Computed values

At the PET-OMat-S (machine-learned potential) level, Cd2PtSn (space group Cmc21) (-0.5% uniaxial strain along [001]) shows a volume of 21.6 A^3/atom.

According to DFT-PBEsol, ScHfSb (space group P4/nmm, tetragonal) has a volume of 22.2 A^3/atom.

According to DFT-r2SCAN, Sr4SeTe3 (space group Cmmm, orthorhombic) has a volume of 36.0 A^3/atom.

At the DFT-r2SCAN level, layered LiNbO2 (-3% uniaxial strain along [1-100]) shows a volume of 9.3 A^3/atom. Experimentally, unstrained LiNbO2 (P63/mmc) has a volume of 9.66 Å³/atom (diffraction).

According to PET-OMat-S (machine-learned potential), Zr8V (space group I4/mmm) (+3% biaxial strain in the (001) plane) has a volume of 22.5 A^3/atom.

At the DFT-HSE06 level, RaSb2O6 (space group P-31m, trigonal) shows a volume of 16.4 A^3/atom.

According to DFT-PBEsol, Hg2SeTe (space group I-42m, tetragonal) has a volume of 31.7 A^3/atom.

According to GFN1-xTB (tight binding), Ga2Al3P5 (space group Cm, monoclinic) (+0.75% uniaxial strain along [100]) has a volume of 21.9 A^3/atom.

According to DFT-r2SCAN, SrAg2SnS3Se (space group P2, monoclinic) has a volume of 24.9 A^3/atom.

According to MACE-MPA-0 (machine-learned potential), AgGaSe2 (space group Ama2) has a volume of 26.2 A^3/atom. Experimentally, AgGaSe2 (I-42d) has a volume of 24.26 Å³/atom (diffraction).

At the DFT (LDA) level, gray As shows a volume of 20.4 A^3/atom. When it is measured, the volume is 21.30 Å³/atom (4 K, diffraction).

At the PET-OMAD-S (machine-learned potential) level, beta-MgMoO4 (space group C2/m) (-2.25% biaxial strain in the (001) plane) shows a volume of 13.0 A^3/atom. As measured, unstrained MgMoO4 (C2/m) has a volume of 13.23 Å³/atom (293 K, diffraction).

At the PET-OMAD-S (machine-learned potential) level, Ti2NbCo8Al (space group Fmmm, orthorhombic) shows a volume of 11.5 A^3/atom.

At the DFT (LDA) level, TaS2 (space group R-3m, rhombohedral) (-2% uniaxial strain along [11-20]) shows a volume of 18.3 A^3/atom. Experimentally, unstrained TaS2 (Fmm2) has a volume of 35.06 Å³/atom (diffraction).

According to DFT-PBEsol, MgPb3TeS2Se (space group P1, triclinic) (at 1 GPa) has a volume of 25.8 A^3/atom.

According to DFT-PBEsol, AsAl3N3Sb (space group Cm, monoclinic) has a volume of 18.8 A^3/atom.